K2ClBr (P4mm) | PET-MAD-S 1.6 (machine-learned potential) | formation energy from the elements -2.1 eV per atom
Mo3Zr2N5 (R-3m) | revPBE (remark: doubtful: it includes the strain energy of another functional's geometry) | formation energy from the elements -0.8 eV per atom
YTaO4 (P-4m2) | LDA (remark: doubtful: it includes the strain energy of another functional's geometry) | formation energy from the elements -3.6 eV per atom [measured: YTaO4 (M' monoclinic, P2/c): formation enthalpy -2067 kJ/mol (powder, 298 K, oxide melt solution calorimetry with literature oxide enthalpies)]
BaAg3Ga4 (P4/mmm) | LDA (remark: doubtful: it includes the strain energy of another functional's geometry) | formation energy from the elements -0.2 eV per atom
AgAuCd2Bi2 (R3m) | PET-OMat-S (machine-learned potential) | formation energy from the elements 0.0 eV per atom
Pt2SSe3 (P3m1) | TPSS (remark: doubtful: it includes the strain energy of another functional's geometry) | formation energy from the elements -0.3 eV per atom
SrZrPd2Sb2 (R3m) | PBEsol | formation energy from the elements -0.9 eV per atom
RhCu (P-6m2) | PW91 | formation energy from the elements 0.1 eV per atom